the monoclinic Pb7S6Se (100) surface [C2/m, monoclinic] (8.6 Å film) was studied in HSE06@PBE, where its ionization potential (IP) equals 4.98 eV.

the trigonal CdHgSe2 (11-20) surface [P3m1, trigonal] (4.3 Å film) was studied in revPBE, where its ionization potential (IP) equals 5.58 eV.

The (100) surface of InGa2PAs2 [Imm2] (8.1 Å film) was studied in r2SCAN, where its ionization potential (IP) equals 5.35 eV.

The (110) surface of orthorhombic tridymite (SiO2) [C2221] (13.2 Å film) was studied in PBE, where its ionization potential (IP) equals 6.51 eV. Measurements on SiO2 (amorphous) find an ionisation energy of 9.4 eV.

Within PW91, the rhombohedral Al2S3 (10-10) surface [R-3c, rhombohedral] (3.5 Å film) is found to have an ionization potential (IP) of 6.34 eV.

A sheet of beta-GaS [P63/mmc] (3 layers) was studied in r2SCAN, where its ionization potential (IP) equals 6.05 eV. As measured, GaS (P63/mmc) has an ionisation energy of 6.5 eV (ultraviolet photoemission in ultrahigh vacuum).

the monoclinic NaOH (010) surface [P2_1/m, monoclinic] (6.8 Å film) was studied in r2SCAN, where its ionization potential (IP) equals 4.40 eV.

Within PBE, the rhombohedral InAl2BSb4 (11-20) surface [R3m, rhombohedral] (8.4 Å film) is found to have an ionization potential (IP) of 4.62 eV.

Within PBE0@PBE, the monoclinic SiGe (010) surface [Cm, monoclinic] (7.9 Å film, hydrogen-capped) is found to have an ionization potential (IP) of 5.31 eV.

the rutile-type ZrO2 (100) surface (4.9 Å film) was studied in PBEsol, where its ionization potential (IP) equals 7.48 eV.

A sheet of Bi2InSbTe6 was studied in PBEsol (remark: doubtful), where its ionization potential (IP) equals 5.09 eV.

the trigonal InGaPSb (11-20) surface [P3m1, trigonal] (4.2 Å film) was studied in LDA, where its ionization potential (IP) equals 5.29 eV.

Within PBE, the wurtzite BeO (10-10) surface [P6_3mc, hexagonal] (4.7 Å film) is found to have an ionization potential (IP) of 6.84 eV.

the MgO (110) surface (6.0 Å film) was studied in LDA, where its ionization potential (IP) equals 5.10 eV. When MgO (Fm-3m) is measured, the ionisation energy is 6.7 eV (MIES).

A sheet of rhombohedral Bi2Te2Se [R-3m, rhombohedral] (2 layers) was studied in PBE+D3(BJ), where its ionization potential (IP) equals 5.07 eV.

The (100) surface of tetragonal SrHfO3 [I4/mcm] (5.7 Å film) was studied in PBEsol, where its ionization potential (IP) equals 5.32 eV.